Simulation summary

TaCo2Al in Fm-3m, -2.25% biaxial strain in the (001) plane; r2SCAN meta-GGA; near-Fermi-level density of states (DOS, window half-width ≈ 0.2 eV): 0.205 states/eV per atom; mean Fermi velocity ⟨v_F⟩: 4.760 10⁵ m/s; spin polarization near the Fermi level: 100 %; largest atomic spin magnetic moment: 1.151 Bohr magnetons; strain-induced change in total energy: 14.24 meV per atom; average in-plane normal stress (+ tensile, − compressive): -7.896 GPa; vs experiment: unstrained TaCo2Al (Fm-3m): ordered moment = 0.75 μB (for Co)
Hf2ZrLiN in P4/mmm; HISS; near-Fermi-level density of states (DOS, window half-width ≈ 0.2 eV): 0.334 states/eV per atom
Y3Fe2In in P4/mmm; r2SCAN meta-GGA (remark: doubtful: it relaxed to a cell whose proportions differ from the given one's by over 8%); near-Fermi-level density of states (DOS, window half-width ≈ 0.2 eV): 0.646 states/eV per atom; spin polarization near the Fermi level: -18.50 %; largest atomic spin magnetic moment: 2.822 Bohr magnetons
HfPt2Cu in P4/mmm; LAK; near-Fermi-level density of states (DOS, window half-width ≈ 0.2 eV): 0.536 states/eV per atom; mean Fermi velocity ⟨v_F⟩: 4.067 10⁵ m/s
CaMn2P2 in P-3m1, +1.5% [0001] uniaxial strain, lateral dimensions fixed; r²SCAN+SOC; near-Fermi-level density of states (DOS, window half-width ≈ 0.2 eV): 0.718 states/eV per atom; largest atomic spin magnetic moment: 3.081 Bohr magnetons; maximum absolute site-resolved orbital moment m_orb: 0.005 Bohr magnetons; vs experiment: CaMn2P2 (P-3m1): ordered moment = 4.2 μB (for Mn, give or take 0.5, at a low temperature, by neutron diffraction, on a single crystal)
CaPtCuSi2 in I-4m2; DFT (PBEsol); near-Fermi-level density of states (DOS, window half-width ≈ 0.2 eV): 0.448 states/eV per atom; G_H: 51.91 GPa; polycrystalline Young's modulus (Hill): 135.9 GPa; elastic constant C11: 187.2 GPa; elastic constant C12: 58.81 GPa; elastic constant C13: 95.20 GPa
zinc-blende CoN, uniaxially strained by -4.5% along [110]; HSE06 hybrid DFT; near-Fermi-level density of states (DOS, window half-width ≈ 0.2 eV): 0.537 states/eV per atom; mean Fermi velocity ⟨v_F⟩: 5.952 10⁵ m/s; strain-induced change in total energy: 1.327 meV per atom; axial stress under uniaxial loading (tensile positive): -3.381 GPa
TaPt2 in Immm; TM; near-Fermi-level density of states (DOS, window half-width ≈ 0.2 eV): 0.508 states/eV per atom; mean Fermi velocity ⟨v_F⟩: 6.216 10⁵ m/s